Simulation summary

Formula & Symmetry & System & Functional & Remark & Result & lab value \\
\hline
monoclinic MnIrZn$_4$ & C2/m & - & HSE06 & doubtful: it includes the strain energy of another functional's geometry & formation energy per atom -0.25 eV per atom & - \\
trigonal Ca$_2$PbCl$_6$ & P$\bar{3}$1m & under biaxial strain of +0.75% in the (0001) plane & PET-OMAD-S+D3(BJ) (machine-learned potential) & - & strain energy 0.407 meV atom⁻¹; ⟨σ$_∥$⟩ (tension positive) 0.325 GPa & - \\
orthorhombic Mo$_4$Cu$_3$ & Fmmm & - & EAM (force field) & doubtful: it relaxed to a cell whose proportions differ from the given one's by over 8% & mean atomic volume 14.8 Å^3/atom & - \\
MgZn4O5 & Immm & - & r²SCAN & doubtful & hole effective mass (harmonic mean over directions) 1.037 m_0 & - \\
Sc3Au2Zn2Sn2 & Cm & - & HSE06 & - & D(E) averaged from about 0.2 eV below to about 0.2 eV above E$_F$ 0.414 states/eV per atom & - \\
chalcopyrite CuAlTe$_2$ & - & -2.25% [001] uniaxial strain, lateral dimensions fixed & HSE06 & - & mean nearest-neighbour (NN) spacing 2.591 Å; minimum first-shell coordination distance d$_{min}$ of Cu 2.583 Å; longest Cu–X distance (X = first-shell neighbor) 2.583 Å & - \\
cubic Co$_8$Mn$_3$AlGa$_4$ & Pm$\bar{3}$m & - & PBEsol & - & a 5.642 Å; theoretical density 8.713 g/cm^3; mean nearest-neighbour (NN) spacing 2.436 Å & - \\
cubic VAu$_3$ & Pm$\bar{3}$m & - & PET-OMat-S (machine-learned potential) & - & wavenumber of the lowest-lying optical phonon at the Brillouin zone centre (negative if imaginary) 69.38 cm^-1 & - \\
orthorhombic Ca$_3$VN$_3$ & Cmcm & - & PET-OMat-S (machine-learned potential) & - & mean atomic volume 16.1 Å^3/atom & volume = 16.04 Å³/atom (diffraction) \\
triclinic Ga$_2$TeSe$_2$ & P1 & - & r²SCAN & - & electron band mass 0.18 m_0 & - \\
Pt5S & C2/m & - & r²SCAN & - & formation energy per atom 0.06 eV per atom & - \\
monoclinic Au$_2$SiSe$_3$ & Cc & - & AK13 & - & electron band mass 0.78 m_0 & - \\
tetragonal PtPd$_2$Au & P4/mmm & under biaxial strain of +2% in the (001) plane & rMS-RPBEl & - & mean atomic volume 15.5 Å^3/atom & - \\
tetragonal LiGaS$_2$ & I$\bar{4}$2d & - & PBEsol & - & θ$_D$ from the mean sound velocity 331.5 K & - \\
triclinic Cd$_4$Se$_2$STe & P1 & P1 ordered phase, 60% dissimilar pairs & r²SCAN & - & formation energy per atom -0.70 eV per atom & - \\
monoclinic MgAgAlSe$_3$ & Cm & -1% axial strain in the [010] direction & HSE06 & - & longest Mg–X distance (X = first-shell neighbor) 2.620 Å; average strain perpendicular to the loading direction 0.301 % & - \\